First-principles data

Formula, Space group, System, observed, Functional, Remark, Computed VBM–CBM gap [eV]
GaAl6BP8, P-42m, -, -, mBJ, -, 2.06
ZrTiO4, C2/m, +0.8% uniaxial strain along [010], "unstrained ZrTiO4 (alloy, Pbcn): band gap = 3.65 eV (diffuse reflectance at room temperature)", GGA-PBEsol, -, 3.30
MgIr2Si, Fm-3m, -, -, vdW-DF-cx, -, 0.00
Sn3Se2, P2_1/m, on the lattice of Sn3Te2, -, GGA-PBEsol, doubtful: the gap is so narrow that the bands may be crossed or inverted, 0.03
PbZrN2, P3m1, at 6 GPa, -, HSEsol, -, 0.98
alpha-PbO2-type TiO2, -, -0.8% uniaxial strain along [001], "TiO2 (Pbcn): band gap = 3.18 eV (powder, nanostructure, valence-loss EELS and UV-VIS diffuse reflectance)", HSE, -, 4.17
W2SeO9, Cmmm, -, -, GGA-PBEsol, -, 0.00
beta-InSe, P63/mmc, -, "band gap = 1.34 eV (as the energy of the lowest free exciton, at 17 K, by optical absorption, on a single crystal)", HSE, -, 0.98
ReWTe4, -, ultrathin sheet, -, GGA-PBEsol, -, 0.00
PbBr2, Pnma, "+2% uniaxial strain along [100], other dimensions held", -, optB88-vdW, -, 2.49
Ti2Nb3VN6, Cm, -2% biaxial strain in the (001) plane, -, r²SCAN, -, 0.00
As2Se3, -, ultrathin sheet, -, r2SCAN+D3(BJ), -, 0.86